DFT results

Crystal  Symmetry  System  Functional  Result  experiment
Sr₄Te₃Se  Pm3̄m  in the Ca₄Te₃Se lattice  SevenNet-0 (machine-learned potential)  modulus of rigidity (Hill average) 24.71 GPa; Hill-averaged Young's modulus 66.51 GPa; C11 148.1 GPa; C12 33.87 GPa; C44 12.97 GPa; ν (Hill average) 0.346  -
cubic BP  -  -  PBEsol  modulus of rigidity (Hill average) 163.6 GPa; Hill-averaged Young's modulus 371.0 GPa; C11 345.9 GPa; C12 80.69 GPa; C44 188.2 GPa  shear modulus = 136 GPa, Young's modulus = 324 GPa, C11 = 354 GPa (single crystal, picosecond interferometry at room temperature), C12 = 100 GPa (293 K), C44 = 160 GPa (293 K)
ZrVSiGe  Pmm2  -  PET-OMat-S (machine-learned potential)  modulus of rigidity (Hill average) 48.60 GPa; Hill-averaged Young's modulus 128.2 GPa; ν (Hill average) 0.319; isotropic aggregate VP 5.503 km s⁻¹; transverse elastic wave velocity in the polycrystal 2.836 km s⁻¹; Debye temperature from elastic constants 370.0 K  -
In₄P₃As  Pm  -  PBEsol  modulus of rigidity (Hill average) 30.35 GPa; Hill-averaged Young's modulus 78.55 GPa; ν (Hill average) 0.294; Vickers hardness predicted by an empirical model 4.582 GPa; isotropic aggregate VP 4.565 km s⁻¹  -
PdNiAl₄ intermetallic  P4/mmm  -  PET-OMat-S (machine-learned potential)  modulus of rigidity (Hill average) 53.94 GPa; Hill-averaged Young's modulus 139.0 GPa; C11 208.9 GPa; C12 24.28 GPa; C13 82.75 GPa; C33 196.9 GPa  -
scandium gallium nitride ScGaN₂  P4/mmm  -  PBE  modulus of rigidity (Hill average) 130.2 GPa; Hill-averaged Young's modulus 317.9 GPa; C11 396.7 GPa; C12 53.00 GPa; C13 125.6 GPa; C33 305.9 GPa  -
LuTlSSe  R3m  -  MACE-MPA-0 (machine-learned potential)  modulus of rigidity (Hill average) 25.91 GPa; Hill-averaged Young's modulus 63.84 GPa; C11 77.41 GPa; C12 19.85 GPa; C13 21.24 GPa; C33 77.57 GPa  -
rock-salt YS  Fm-3m  -  PET-OMat-S (machine-learned potential)  modulus of rigidity (Hill average) 27.66 GPa; Hill-averaged Young's modulus 75.44 GPa; C11 216.4 GPa; C12 30.32 GPa; C44 8.33 GPa; ν (Hill average) 0.364  shear modulus = 48.9 GPa (from the elastic constants, on a single crystal), Young's modulus = 125.5 GPa (single crystal, isotropic average of ultrasonic single-crystal elastic constants), C11 = 250 GPa, C12 = 20 GPa, C44 = 30 GPa, Poisson's ratio = 0.284 (NaCl type, polycrystal)
niobium nitride NbN  I4₁md  -  PET-MAD-S 1.6 (machine-learned potential)  modulus of rigidity (Hill average) 213.3 GPa; Hill-averaged Young's modulus 516.6 GPa; C11 643.9 GPa; C12 145.4 GPa; C13 142.0 GPa; C33 542.2 GPa  NbN (hexagonal epsilon-NbN, P63/mmc): shear modulus = 200.5 GPa (ceramic, 300 K, ultrasonic interferometry); NbN (ε, hexagonal, P63/mmc): Young's modulus = 483.4 GPa
TiNb₃C₂N₂  P6̄m2  -  MACE-MPA-0 (machine-learned potential)  modulus of rigidity (Hill average) 138.2 GPa; Hill-averaged Young's modulus 358.6 GPa; C11 518.4 GPa; C12 209.4 GPa; C13 198.4 GPa; C33 426.3 GPa  -
zinc-blende AgBr  -  -  GFN1-xTB (tight binding)  modulus of rigidity (Hill average) 5.60 GPa; Hill-averaged Young's modulus 16.00 GPa; relative energy (rocksalt phase = 0) -71.60 meV atom⁻¹; ν (Hill average) 0.429; isotropic aggregate VP 3.022 km s⁻¹; transverse elastic wave velocity in the polycrystal 1.066 km s⁻¹  AgBr (Fm-3m): shear modulus = 8.8 GPa, Young's modulus = 25.3 GPa, longitudinal speed of sound = 2.9 km/s; AgBr (rock salt, Fm-3m): Poisson's ratio = 0.399 (single crystal, 300 K, Hill average of measured single-crystal constants, ultrasonic pulse)
nickel cobalt boride NiCoB₂  Pmn2₁  -  PET-OMat-S (machine-learned potential)  modulus of rigidity (Hill average) 122.4 GPa; Hill-averaged Young's modulus 320.1 GPa  -
Al₄PAs₃  Pmm2  -  GFN1-xTB (tight binding)  modulus of rigidity (Hill average) 30.48 GPa; Hill-averaged Young's modulus 79.65 GPa; ν (Hill average) 0.306; Vickers hardness predicted by an empirical model 4.603 GPa; isotropic aggregate VP 5.582 km s⁻¹; transverse elastic wave velocity in the polycrystal 2.950 km s⁻¹  -
molybdenum chromium nitride Mo₃CrN₄  P2/m  -  SevenNet-0 (machine-learned potential)  modulus of rigidity (Hill average) 131.8 GPa; Hill-averaged Young's modulus 350.6 GPa  -
Cs₂FBr  P4/mmm  -  PET-MAD-S 1.6 (machine-learned potential)  modulus of rigidity (Hill average) 7.34 GPa; Hill-averaged Young's modulus 18.94 GPa; C11 24.81 GPa; C12 15.95 GPa; C13 5.14 GPa; C33 32.91 GPa  -
Ni₆CSi₂  P6̄2m  -  PET-OMat-S (machine-learned potential)  modulus of rigidity (Hill average) 83.23 GPa; Hill-averaged Young's modulus 221.5 GPa; C11 309.3 GPa; C12 154.2 GPa; C13 191.7 GPa; C33 267.5 GPa  -